{"compound": "Cs3Hg7Pt2", "space_group": "I4/mmm, tetragonal", "method": "r²SCAN+rVV10", "volume [Å3/atom]": 34.6}
{"compound": "Gd3InO6", "space_group": "R-3", "method": "DFT (r2SCAN)", "volume [Å3/atom]": 15.1}
{"compound": "As4Cd7P12PdSi8", "space_group": "P1, triclinic", "method": "r²SCANh", "volume [Å3/atom]": 21.4}
{"compound": "As2Br9Cs3", "space_group": "P-3m1, trigonal", "method": "r²SCANh", "volume [Å3/atom]": 35.4}
{"compound": "Sr5Ag2O8", "space_group": "I4/mmm", "method": "DFT (r2SCAN)", "volume [Å3/atom]": 15.0}
{"compound": "C3Cs2O9Sr2", "space_group": "I2_13, cubic", "method": "r²SCAN+rVV10", "volume [Å3/atom]": 15.5}
{"compound": "GeO64Si31", "space_group": "C2, monoclinic", "method": "DFT (r2SCAN)", "volume [Å3/atom]": 14.3}
{"compound": "Ca2ZnSeS2", "space_group": "Cmc21", "method": "hybrid DFT (HSE06)", "volume [Å3/atom]": 26.4}
{"compound": "OZr16", "space_group": "P3m1, trigonal", "system": "NSP calculation", "method": "DFT (r2SCAN)", "volume [Å3/atom]": 22.9}
{"compound": "CaMg2Sb2", "space_group": "P-3m1, trigonal", "measured": "volume = 28.51 Å³/atom (diffraction)", "method": "DFT (r2SCAN)", "volume [Å3/atom]": 28.4}
{"compound": "F3Ti", "space_group": "C2/c, monoclinic", "measured": "F3Ti (R-3c): volume = 14.53 Å³/atom (diffraction)", "method": "r²SCAN+U", "volume [Å3/atom]": 13.8}
{"compound": "Ag16Mg7O32Sn", "space_group": "I-4, tetragonal", "method": "DFT (r2SCAN)", "volume [Å3/atom]": 11.5}